Computed values

DFT-PBEsol gives monoclinic Pt₂Sn₃ [P2₁/m, #11] an atomic volume of 22.3 Å³ per atom. As measured, Pt2Sn3 (P63/mmc) has a volume of 21.08 Å³/atom (diffraction).
ωB97X gives monoclinic KAuPSe₃ [C2/m, #12] (+2.4% uniaxial deformation along [100]) a theoretical direct band gap of 6.527 eV. Experiment gives unstrained KAuPSe3 (C2/m) a band gap of 1.93 eV (powder, 295 K, diffuse reflectance absorption edge).
WC predicts that hexagonal InAs [P6̄m2, #187] (remark: doubtful) has a Fermi-surface average of vF of 9.346 10⁵ m/s.
DFT-PBEsol predicts that monoclinic K₂PbCd₂Te₄ [C2/m, #12] (-2% uniaxial deformation along [100]) has an atomic volume of 33.8 Å³ per atom.
PET-OMat-S (machine-learned potential) predicts that trigonal Hg₂CdTe₃ [P3̄m1, #164] (remark: without LO-TO splitting) has a maximum zone-center phonon frequency (no LO-TO splitting) of 94 1/cm.
DFT (r2SCAN) predicts that monoclinic Mg₃Cd₂Zn₃O₈ [Cm, #8] has an E_form of -1.98 eV atom⁻¹.
hybrid DFT (HSE06) predicts that triclinic HfTi₃CN₂ [P1, #1] has a theoretical bandgap of 0.00 eV.
WC predicts that Cr2Ga [I4/mcm] has an atomic volume of 12.9 Å³ per atom.
DFT-PBEsol predicts that hexagonal MgAl₂P₂ [P6₃/mmc, #194] has an E_form of -0.45 eV atom⁻¹.
optB88-vdW predicts that beta-SnS (ε_biax = -1% in the (010) plane) has an atomic volume of 25.2 Å³ per atom. In the lab, unstrained SnS (Pnma) shows a volume of 24.54 Å³/atom (diffraction).
hybrid DFT (HSE06) gives hexagonal YCo₂Mg₃ [P6/mmm, #191] a mean density of states in a window of roughly ±0.2 eV centred on EF of 0.488 states/eV per atom, a near-EF spin polarization of -8.78 %, an elastic modulus C11 of 43.55 GPa, an elastic modulus C12 of 95.91 GPa, an elastic modulus C13 of 42.93 GPa and an elastic modulus C33 of 103.6 GPa.
SevenNet-l3i5 (machine-learned potential) gives monoclinic CdBH₅ [C2/c, #15] a lowest q = 0 optical phonon frequency ν_opt (minus sign if imaginary) of 41.08 1/cm.